Calculated properties

[GGA-PBEsol] CsVF3 (space group Pm-3m): magnetic moment = 0.00 μB/atom
[SOGGA] SnV3C2Ge2 (space group Pmm2): ΔEf = 0.49 eV atom⁻¹
[HSE] TiZrCrMo3 (space group R3m): second-order elastic constant C44 = 62.01 GPa, νH = 0.353, vL (polycrystal) = 6.102 km s⁻¹, shear sound speed (polycrystalline) = 2.906 km s⁻¹, Debye temperature ΘD from the average sound velocity = 382.6 K
[SevenNet-0 (machine-learned potential)] Fe2SnGe (space group Fm-3m), on the lattice of Fe2AlGe (remark: without LO-TO splitting): maximum zone-center phonon frequency (no LO-TO splitting) = 311 cm-1
[HSE] wurtzite CdTe (space group P63mc), +3% biaxial strain in the (11-20) plane: calculated energy band gap = 1.22 eV; vs observed: CdTe (wurtzite, P63mc): band gap = 1.53 eV (nanostructure, micro-photoluminescence)
[WC] Y3Ru2In (space group P4/mmm), -2% biaxial strain in the (110) plane: density of electronic states g(E) within roughly 0.2 eV on either side of the Fermi level = 0.541 states/eV per atom
[r2SCAN+rVV10] FeNi3S4 (space group P-43m) (remark: doubtful): density of electronic states g(E) within roughly 0.2 eV on either side of the Fermi level = 0.520 states/eV per atom, spin polarization near the Fermi level = 64.31 %, largest atomic spin magnetic moment = 2.262 μB
[DFT-LDA] TaS2H (space group R3m): ΔEf = -1.08 eV atom⁻¹
[GGA-PBEsol] TaTi2Si3C6 (space group P3m1): softest optical mode frequency at q = 0 (negative if unstable) = 48.85 cm-1
[mBEEF] WAgNi4 (space group F-43m): atomic volume = 11.9 Å³/atom
[MACE-MPA-0 (machine-learned potential)] La2AuSi (space group Pmmm) (remark: doubtful: it relaxed to a cell whose proportions differ from the given one's by over 8%): softest optical mode frequency at q = 0 (negative if unstable) = 50.39 cm-1
[HISS] Lu2NiZnSi2 (space group Pmm2): calculated energy band gap = 0.00 eV